Simulation summary

Sr3OS2 (C2/c) was studied in r²SCAN, where its elastic constant (C44) equals 31.1 GPa, its elastic constant (C55) equals 36.1 GPa, its elastic constant (C66) equals 29.2 GPa, its elastic constant (C15) equals 0.7 GPa, its elastic constant (C25) equals 0.5 GPa and its elastic constant (C35) equals 0.8 GPa.
Within r²SCAN+rVV10, C8H14N4O4S2Zn (C2/c) is found to have an elastic constant (C44) of 12.6 GPa, an elastic constant (C55) of 14.5 GPa, an elastic constant (C66) of 14.8 GPa, an elastic constant (C15) of 7.7 GPa, an elastic constant (C25) of 6.5 GPa and an elastic constant (C35) of 10.5 GPa.
Au5Cs7O2 (Immm) was studied in r²SCAN, where its elastic constant (C44) equals 9.6 GPa, its elastic constant (C55) equals 5.4 GPa and its elastic constant (C66) equals 6.4 GPa.
C4H4O5N (P-1) was studied in r²SCAN+rVV10, where its elastic constant (C24) equals 1.2 GPa, its elastic constant (C25) equals -3.8 GPa, its elastic constant (C26) equals -10.9 GPa, its elastic constant (C34) equals 19.1 GPa, its elastic constant (C35) equals 8.6 GPa and its elastic constant (C36) equals 1.1 GPa.
PtCoZr2 (Pmc2_1) was studied in r²SCAN, where its elastic constant (C44) equals 33.3 GPa, its elastic constant (C55) equals 68.2 GPa and its elastic constant (C66) equals 60.9 GPa.
C4H6O6 (P-1) was studied in r²SCAN+rVV10, where its elastic constant (C44) equals 25.3 GPa, its elastic constant (C55) equals 27.2 GPa, its elastic constant (C66) equals 28.1 GPa, its elastic constant (C14) equals 13.1 GPa, its elastic constant (C15) equals -17.3 GPa and its elastic constant (C16) equals -22.6 GPa.
Within r²SCAN, LuPd2Si (Pnma) is found to have an elastic constant (C11) of 202 GPa, an elastic constant (C12) of 119 GPa, an elastic constant (C13) of 109 GPa, an elastic constant (C22) of 258 GPa, an elastic constant (C23) of 94.1 GPa and an elastic constant (C33) of 203 GPa.
Within r²SCAN, Ni2CuSe4 (Cmmm) is found to have an elastic constant (C11) of 121 GPa, an elastic constant (C12) of 65.8 GPa, an elastic constant (C13) of 61.4 GPa, an elastic constant (C22) of 125 GPa, an elastic constant (C23) of 58.3 GPa and an elastic constant (C33) of 145 GPa.
Pt4Sr3As4 (Pmmm) was studied in r²SCAN, where its elastic constant (C11) equals 109 GPa, its elastic constant (C12) equals 44.5 GPa, its elastic constant (C13) equals 61.9 GPa, its elastic constant (C22) equals 170 GPa, its elastic constant (C23) equals 89.0 GPa and its elastic constant (C33) equals 184 GPa.
Ni4NbB2 (Cmmm) was studied in r²SCAN, where its elastic constant (C44) equals 152 GPa, its elastic constant (C55) equals 200 GPa and its elastic constant (C66) equals 151 GPa.
Within r²SCAN+rVV10, NdSe2 (neodymium diselenide) (P2_1/c) is found to have an elastic constant (C11) of 144 GPa, an elastic constant (C12) of 46.7 GPa, an elastic constant (C13) of 39.0 GPa, an elastic constant (C22) of 117 GPa, an elastic constant (C23) of 55.5 GPa and an elastic constant (C33) of 125 GPa.
Within r²SCAN, zircon-type thulium vanadate is found to have an elastic constant (C11) of 279 GPa, an elastic constant (C12) of 57.2 GPa, an elastic constant (C13) of 94.9 GPa, an elastic constant (C33) of 338 GPa, an elastic constant (C44) of 51.8 GPa and an elastic constant (C66) of 22.6 GPa. Experimentally, it has a C66 of 16 GPa (quoted from Melcher).
AlBa2LiS4 (P2_1/m) was studied in r²SCAN+rVV10, where its elastic constant (C44) equals 26.0 GPa, its elastic constant (C55) equals 36.5 GPa, its elastic constant (C66) equals 12.7 GPa, its elastic constant (C15) equals -10.7 GPa, its elastic constant (C25) equals 1.9 GPa and its elastic constant (C35) equals 6.2 GPa.
IrTbSi3 (I4mm) was studied in r²SCAN, where its elastic constant (C11) equals 224 GPa, its elastic constant (C12) equals 80.1 GPa, its elastic constant (C13) equals 99.8 GPa, its elastic constant (C33) equals 256 GPa, its elastic constant (C44) equals 67.8 GPa and its elastic constant (C66) equals 56.6 GPa.
Within r²SCAN, OsScB2 (Pnma) is found to have an elastic constant (C44) of 181 GPa, an elastic constant (C55) of 169 GPa and an elastic constant (C66) of 92.9 GPa.
TiNaO2 (C2/m) was studied in r²SCAN+U, where its elastic constant (C11) equals 294 GPa, its elastic constant (C12) equals 100 GPa, its elastic constant (C13) equals 47.8 GPa, its elastic constant (C22) equals 172 GPa, its elastic constant (C23) equals 52.8 GPa and its elastic constant (C33) equals 194 GPa.